Computed values

| crystal | symmetry | method | bulk elastic modulus [GPa] | measured |
|---|---|---|---|---|
| Zr₅BN₄ | Cmcm, No. 63 | r2SCAN | 240 | - |
| MgBeSi₂As₄ | I-4, No. 82 | r2SCAN+rVV10 | 75 | - |
| Sb₈Te₃ | R-3m, No. 166 | r2SCAN+D4 | 33 | - |
| SrCaPb | Pnma, No. 62 | r2SCAN | 30 | - |
| ScPtSi | Pnma, No. 62 | r2SCAN | 161 | - |
| CaAl₄O₇ | C2/c, No. 15 | r2SCAN | 123 | bulk modulus 123 GPa (single crystal, high-pressure synchrotron single-crystal X-ray diffraction) |
| CuV5O12 | C2/m | r2SCAN+U | 105 | - |
| DyMn6Ge6 | P6/mmm | r2SCAN | 134 | - |
| Na₅YO₄ | Immm, No. 71 | r2SCAN | 60 | - |
| MgTi₁₆Fe₁₅ | Fm-3m, No. 225 | r2SCAN | 194 | - |
| Hf₂CuGe₄ | Cmcm, No. 63 | r2SCAN | 127 | - |
| Cr₃Ir₅ | Amm2, No. 38 | r2SCAN | 261 | - |